Computed values

r²SCAN run on Sn2SbBr (#187), constrained to the Sn2SbCl lattice (remark: doubtful: differences from other cells or methods may come from unequal k-meshes, smearings or other settings) finished: elastic constant C44 = 26.94 GPa
PET-OMAD-S (machine-learned potential) run on In2GaAlS6 (#146), R3-ordered, unlike-pair fraction 88% finished: elastic constant C44 = 23.24 GPa, highest zone-centre vibration of the computed cell = 372.6 cm⁻¹, energy relative to the R3 order with 25% unlike pairs = 16.73 meV/atom, Poisson's ratio (Hill average) = 0.344, longitudinal speed of sound in a polycrystal = 5.332 km/s, transverse speed of sound in a polycrystal = 2.602 km/s
EAM (force field) run on Fe2Pt3Ni3 (#99) finished: elastic constant C44 = 97.19 GPa
PBE run on PbSnSSe (#160) finished: elastic constant C44 = 28.00 GPa, Poisson's ratio (Hill average) = 0.259, longitudinal speed of sound in a polycrystal = 3.346 km/s, transverse speed of sound in a polycrystal = 1.907 km/s, elastic Debye temperature = 208.4 K
PBE run on Ta (Im-3m) finished: elastic constant C44 = 76.48 GPa, Poisson's ratio (Hill average) = 0.350, longitudinal speed of sound in a polycrystal = 4.150 km/s, transverse speed of sound in a polycrystal = 1.993 km/s, elastic Debye temperature = 253.3 K; vs expt.: C44 = 82.49 GPa (bcc, single crystal, 300 K, adiabatic), Poisson's ratio = 0.35 (annealed), longitudinal speed of sound = 4240 m/s (bcc (A2)), transverse speed of sound = 2.031 km/s (298 K, quasi-isotropic), Debye temperature = 230 K (calorimetric, low temperature)
SevenNet-l3i5 (machine-learned potential) run on Hf3Nb3Al6C10 (#164) finished: elastic constant C44 = 120.8 GPa, Poisson's ratio (Hill average) = 0.261, longitudinal speed of sound in a polycrystal = 7.125 km/s, transverse speed of sound in a polycrystal = 4.051 km/s, elastic Debye temperature = 591.4 K
SevenNet-0 (machine-learned potential) run on Au2In6Pb (#164) finished: elastic constant C44 = 6.76 GPa, Poisson's ratio (Hill average) = 0.429, longitudinal speed of sound in a polycrystal = 2.349 km/s, transverse speed of sound in a polycrystal = 0.830 km/s, elastic Debye temperature = 92.97 K
PET-OMat-S (machine-learned potential) run on Ru2CoNi (#156) finished: elastic constant C44 = 97.17 GPa, Poisson's ratio (Hill average) = 0.283, longitudinal speed of sound in a polycrystal = 6.024 km/s, transverse speed of sound in a polycrystal = 3.312 km/s, elastic Debye temperature = 473.3 K
PBEsol run on W2MoCrN4 (#164) (remark: doubtful) finished: elastic constant C44 = 247.6 GPa, Poisson's ratio (Hill average) = 0.239, longitudinal speed of sound in a polycrystal = 7.538 km/s, transverse speed of sound in a polycrystal = 4.412 km/s, elastic Debye temperature = 688.1 K
PET-OMat-S (machine-learned potential) run on CuSnSb2 (#160) finished: elastic constant C44 = 10.68 GPa, Poisson's ratio (Hill average) = 0.381, longitudinal speed of sound in a polycrystal = 3.177 km/s, transverse speed of sound in a polycrystal = 1.392 km/s, elastic Debye temperature = 150.1 K
Tersoff (force field) run on Ge7Si3 (R3m) finished: elastic constant C44 = 51.13 GPa
SevenNet-l3i5 (machine-learned potential) run on ordered Si0.25Ge0.75 (#115) finished: elastic constant C44 = 36.18 GPa, Poisson's ratio (Hill average) = 0.300, Vickers hardness (empirical estimate) = 5.035 GPa, longitudinal speed of sound in a polycrystal = 5.110 km/s, transverse speed of sound in a polycrystal = 2.730 km/s, elastic Debye temperature = 320.1 K
SevenNet-l3i5 (machine-learned potential) run on Sc2YN3 (#139) finished: elastic constant C44 = 125.6 GPa, Poisson's ratio (Hill average) = 0.213, longitudinal speed of sound in a polycrystal = 8.359 km/s, transverse speed of sound in a polycrystal = 5.046 km/s, elastic Debye temperature = 711.3 K
WC run on WC-type VN (P-6m2) finished: elastic constant C44 = 288.0 GPa
LDA run on CuAu-ordered InGaSb2 (P-4m2) finished: elastic constant C44 = 32.95 GPa, Poisson's ratio (Hill average) = 0.281, Vickers hardness (empirical estimate) = 3.877 GPa, longitudinal speed of sound in a polycrystal = 3.834 km/s, transverse speed of sound in a polycrystal = 2.116 km/s, elastic Debye temperature = 223.5 K
PBE run on ordered GeS0.5Se0.5 (#166) finished: elastic constant C44 = 62.50 GPa, Poisson's ratio (Hill average) = 0.192, longitudinal speed of sound in a polycrystal = 4.995 km/s, transverse speed of sound in a polycrystal = 3.084 km/s, elastic Debye temperature = 364.1 K
PET-MAD-S 1.6 (machine-learned potential) run on Ti2AuCuSi4 (#115) finished: elastic constant C44 = 84.67 GPa
revPBE run on Pd3Hg (#221) finished: elastic constant C44 = 59.89 GPa, Poisson's ratio (Hill average) = 0.380, longitudinal speed of sound in a polycrystal = 3.751 km/s, transverse speed of sound in a polycrystal = 1.651 km/s, elastic Debye temperature = 215.7 K
MACE-MPA-0 (machine-learned potential) run on D022 titanium trialuminide (#139) finished: elastic constant C44 = 96.42 GPa, Poisson's ratio (Hill average) = 0.222, longitudinal speed of sound in a polycrystal = 8.389 km/s, transverse speed of sound in a polycrystal = 5.014 km/s, elastic Debye temperature = 661.5 K; vs expt.: C44 = 92 GPa (tetragonal, single crystal), Poisson's ratio = 0.196 (ultrasonic pulse echo), Debye temperature = 681 K (single crystal, 295 K, from elastic constants, ultrasonic velocities)
PET-MAD-S 1.6 (machine-learned potential) run on Zn2Ag3In3 (P-6m2) finished: elastic constant C44 = 22.04 GPa
PBEsol run on Au (gold) (#225) finished: elastic constant C44 = 37.19 GPa; vs expt.: C44 = 42 GPa (cubic, single crystal, 296.5 K)
PET-OMAD-S (machine-learned potential) run on ZrSn3Se8 (#166) finished: elastic constant C44 = 19.40 GPa
MACE-MPA-0 (machine-learned potential) run on Mg2SnGeO6 (#146) finished: elastic constant C44 = 69.05 GPa, Poisson's ratio (Hill average) = 0.272, longitudinal speed of sound in a polycrystal = 7.093 km/s, transverse speed of sound in a polycrystal = 3.968 km/s, elastic Debye temperature = 593.1 K
PET-OMAD-S (machine-learned potential) run on In2NP (P-4m2) finished: elastic constant C44 = 40.78 GPa
PET-OMAD-S (machine-learned potential) run on SnSi2Ge3 (#156) finished: elastic constant C44 = 28.67 GPa
GFN1-xTB (tight binding) run on PtCo3Si4 (#146) finished: elastic constant C44 = 57.01 GPa, Poisson's ratio (Hill average) = 0.346, longitudinal speed of sound in a polycrystal = 5.152 km/s, transverse speed of sound in a polycrystal = 2.498 km/s, elastic Debye temperature = 359.3 K
PET-OMat-S (machine-learned potential) run on TaCrN2 (P3m1) finished: elastic constant C44 = 31.69 GPa, Poisson's ratio (Hill average) = 0.400, longitudinal speed of sound in a polycrystal = 5.367 km/s, transverse speed of sound in a polycrystal = 2.189 km/s, elastic Debye temperature = 322.6 K
MACE-MPA-0 (machine-learned potential) run on PbB2GeO6 (#148) finished: elastic constant C44 = 40.14 GPa, Poisson's ratio (Hill average) = 0.304, longitudinal speed of sound in a polycrystal = 5.746 km/s, transverse speed of sound in a polycrystal = 3.050 km/s, elastic Debye temperature = 451.4 K
PET-MAD-S 1.6 (machine-learned potential) run on wurtzite SiGe (P63mc), started as wurtzite finished: elastic constant C44 = 40.01 GPa, energy relative to the P63mc structure = 2.85 meV/atom
Stillinger-Weber (force field) run on ordered Cd0.25Zn0.75Te (#156) finished: elastic constant C44 = 17.23 GPa
LDA run on Pb (lead) (#225) finished: elastic constant C44 = 16.28 GPa; vs expt.: C44 = 14.9 GPa (fcc, single crystal, 298 K)
PBEsol run on Li2PbSrH6 (#123) finished: elastic constant C44 = 45.42 GPa